DFT results

formula, symmetry, system, method, remark, result, measured
NaCl-type SrS, -, -, DFT-PBEsol, -, lattice constant a 5.976 Å; density 3.724 g/cm³; mean distance to the nearest neighbour 2.988 Å; mean distance from Sr to its 6 nearest neighbours 2.988 Å, "a = 6.01 Å (rock salt), density = 3.643 g/cm³"
ordered Ge0.125Si0.875, R3m, -, DFT-PBEsol, -, lattice constant a 3.862 Å; lattice constant c 37.83 Å; density 2.745 g/cm³; mean distance to the nearest neighbour 2.357 Å, -
hexagonal Li3P, -, -, DFT (r2SCAN), doubtful, lattice constant a 4.215 Å; mean distance to the nearest neighbour 2.466 Å, "a = 4.273, c = 7.595 Å (Na3As type)"
cubic BAs, F-43m, +4.5% [111] uniaxial strain, DFT-PBEsol, -, lattice constant a 4.829 Å; density 5.065 g/cm³; mean distance to the nearest neighbour 2.075 Å; shortest distance from B to its first shell of neighbours 2.075 Å; longest distance from B to its first shell of neighbours 2.139 Å; mean transverse strain -0.385 %, "unstrained BAs (cubic, F-43m): a = 4.778 Å; unstrained BAs (zincblende, F-43m): density = 5.22 g/cm³ (300 K)"
AlB2, P6/mmm, -, DFT-PBEsol, -, lattice constant a 2.998 Å; lattice constant c 3.260 Å; density 3.181 g/cm³; mean distance to the nearest neighbour 1.946 Å, "a = 3.009, c = 3.262 Å (AlB2 type), density = 3.19 g/cm³ (hexagonal, X-ray)"
NaMgAs, P4/nmm, +1% biaxial strain parallel to (001), DFT-PBEsol, -, lattice constant a 4.420 Å; lattice constant c 7.075 Å; density 2.937 g/cm³; mean distance to the nearest neighbour 2.777 Å; shortest distance from Na to its first shell of neighbours 2.952 Å; longest distance from Na to its first shell of neighbours 3.654 Å, unstrained NaMgAs (P4/nmm): a = 4.422 Å
Mg2Si, Fm-3m, -, DFT-PBEsol, -, lattice constant a 6.324 Å; density 2.014 g/cm³; mean distance to the nearest neighbour 2.739 Å; shortest distance from Si to its first shell of neighbours 2.739 Å; longest distance from Si to its first shell of neighbours 2.739 Å, "a = 6.34 Å (300 K), density = 1.95 g/cm³ (fluorite, calculated from lattice constant)"
TiAl2, Cmcm, -, DFT-PBEsol, -, lattice constant a 3.939 Å; lattice constant b 12.83 Å; lattice constant c 3.760 Å; density 3.560 g/cm³; mean distance to the nearest neighbour 2.723 Å, TiAl2 (I41/amd): density = 3.512 g/cm³ (X-ray density)
hcp Y, P63/mmc, +0.5% biaxial strain in the (0001) plane, DFT-PBEsol, -, lattice constant a 3.616 Å; lattice constant c 5.581 Å; density 4.673 g/cm³; mean distance to the nearest neighbour 3.485 Å; shortest distance from Y to its first shell of neighbours 3.485 Å; longest distance from Y to its first shell of neighbours 3.616 Å, "unstrained Y (hcp, P63/mmc): density = 4.47 g/cm³ (293 K); unstrained Y (hexagonal, P63/mmc): a = 3.65 Å"
HfZr2N3, P-3m1, -, DFT-PBEsol, -, lattice constant a 3.205 Å; lattice constant c 7.868 Å; density 9.559 g/cm³; mean distance to the nearest neighbour 2.254 Å, -
ScAu, R-3m, -, DFT-PBEsol, -, lattice constant a 4.747 Å; lattice constant c 5.815 Å; density 10.62 g/cm³; mean distance to the nearest neighbour 2.907 Å; mean distance from Au to its 8 nearest neighbours 2.907 Å, -
cubic perovskite CsCaF3, Pm-3m, at 6 GPa, DFT-PBEsol, -, lattice constant a 4.364 Å; density 4.595 g/cm³; mean distance to the nearest neighbour 2.363 Å; shortest distance from Ca to its first shell of neighbours 2.182 Å; longest distance from Ca to its first shell of neighbours 2.182 Å; change in volume -8.576 %, "CsCaF3 (perovskite, Pm-3m) at ambient pressure: a = 4.522 Å (cubic or pseudocubic perovskite cell)"
blue gold (AuIn2), -, at 4 GPa, DFT-PBEsol, -, lattice constant a 6.427 Å; density 10.67 g/cm³; mean distance to the nearest neighbour 2.783 Å; shortest distance from In to its first shell of neighbours 2.783 Å; longest distance from In to its first shell of neighbours 2.783 Å; change in volume -4.811 %, "AuIn2 (CaF2 type, Fm-3m) at ambient pressure: a = 6.517 Å; AuIn2 (Fm-3m) at ambient pressure: density = 10.3 g/cm³"
InGaP2, P3m1, +2.4% uniaxial strain along [0001], DFT-PBEsol, -, lattice constant a 3.965 Å; lattice constant c 6.750 Å; density 4.455 g/cm³; mean distance to the nearest neighbour 2.423 Å; shortest distance from Ga to its first shell of neighbours 2.387 Å; longest distance from Ga to its first shell of neighbours 2.418 Å, -
rock salt NaF, Fm-3m, at 3 GPa, DFT-PBEsol, -, lattice constant a 4.552 Å; density 2.956 g/cm³; mean distance to the nearest neighbour 2.276 Å; shortest distance from Na to its first shell of neighbours 2.276 Å; longest distance from Na to its first shell of neighbours 2.276 Å; change in volume -5.102 %, "NaF (Fm-3m) at ambient pressure: a = 4.62 Å (298 K, x-ray diffraction); NaF (cubic, Fm-3m) at ambient pressure: density = 2.79 g/cm³ (single crystal, 298 K)"
GaBNP, P3m1, -, DFT-PBEsol, -, lattice constant a 3.179 Å; lattice constant c 5.352 Å; density 4.448 g/cm³; mean distance to the nearest neighbour 1.773 Å; shortest distance from B to its first shell of neighbours 1.576 Å; longest distance from B to its first shell of neighbours 1.576 Å, -
AlBNAs, R3m, -2% [0001] uniaxial strain, DFT-PBEsol, -, lattice constant a 3.254 Å; lattice constant c 15.92 Å; density 4.325 g/cm³; mean distance to the nearest neighbour 1.783 Å; shortest distance from Al to its first shell of neighbours 1.948 Å; longest distance from Al to its first shell of neighbours 1.948 Å, -
D022 TiAl3, I4/mmm, at 6 GPa, DFT-PBEsol, -, lattice constant a 3.755 Å; lattice constant c 8.411 Å; density 3.607 g/cm³; mean distance to the nearest neighbour 2.655 Å; shortest distance from Al to its first shell of neighbours 2.655 Å; longest distance from Al to its first shell of neighbours 2.819 Å, "TiAl3 (D0_22, I4/mmm) at ambient pressure: a = 3.85, c = 8.59 Å; TiAl3 (I4/mmm) at ambient pressure: density = 3.4 g/cm³"
In, I4/mmm, at 4 GPa, DFT-PBEsol, "doubtful: the k-mesh, or the interpolation on it, may be too coarse", lattice constant a 3.354 Å; lattice constant c 4.221 Å; mean distance to the nearest neighbour 3.175 Å; shortest distance from In to its first shell of neighbours 3.175 Å; longest distance from In to its first shell of neighbours 3.354 Å, "In (bct, I4/mmm) at ambient pressure: a = 3.251, c = 4.947 Å (293 K)"
rock salt BaS, Fm-3m, +0.75% biaxial strain parallel to (111), DFT-PBEsol, -, lattice constant a 6.358 Å; density 4.379 g/cm³; mean distance to the nearest neighbour 3.179 Å; shortest distance from Ba to its first shell of neighbours 3.179 Å; longest distance from Ba to its first shell of neighbours 3.179 Å; strain normal to the (111) plane -0.724 %, "unstrained BaS (Fm-3m): a = 6.384 Å; unstrained BaS (cubic, Fm-3m): density = 4.3 g/cm³ (293 K)"
layered hexagonal MgMoN2, -, -, DFT-PBEsol, -, lattice constant a 2.899 Å; lattice constant c 10.51 Å; density 6.440 g/cm³; mean distance to the nearest neighbour 2.118 Å; shortest distance from Mg to its first shell of neighbours 2.147 Å; longest distance from Mg to its first shell of neighbours 2.147 Å, "a = 2.911, c = 10.55 Å (298 K, diffraction)"
NaNCO, R3m, -0.75% biaxial strain parallel to (0001), DFT (r2SCAN), -, lattice constant a 3.534 Å; lattice constant c 15.12 Å; density 1.979 g/cm³; mean distance to the nearest neighbour 1.502 Å; shortest distance from N to its first shell of neighbours 1.185 Å; longest distance from N to its first shell of neighbours 1.185 Å, "unstrained NaNCO (F5_1 type, R3m): density = 1.937 g/cm³; unstrained NaNCO (R3m): a = 3.576, c = 15.1 Å"
Ti3Al, P6_3/mmc, at 3 GPa, DFT-PBEsol, -, lattice constant a 5.635 Å; lattice constant c 4.572 Å; density 4.506 g/cm³; mean distance to the nearest neighbour 2.768 Å; shortest distance from Ti to its first shell of neighbours 2.762 Å; longest distance from Ti to its first shell of neighbours 2.874 Å, "Ti3Al (DO19, P63/mmc) at ambient pressure: a = 5.77, c = 4.62 Å; Ti3Al (P63/mmc) at ambient pressure: density = 4.2 g/cm³"
MgZnO2, P3m1, +0.75% biaxial strain in the (0001) plane, DFT-PBEsol, -, lattice constant a 3.290 Å; lattice constant c 5.075 Å; density 4.248 g/cm³; mean distance to the nearest neighbour 1.977 Å; shortest distance from Mg to its first shell of neighbours 1.970 Å; longest distance from Mg to its first shell of neighbours 1.994 Å, -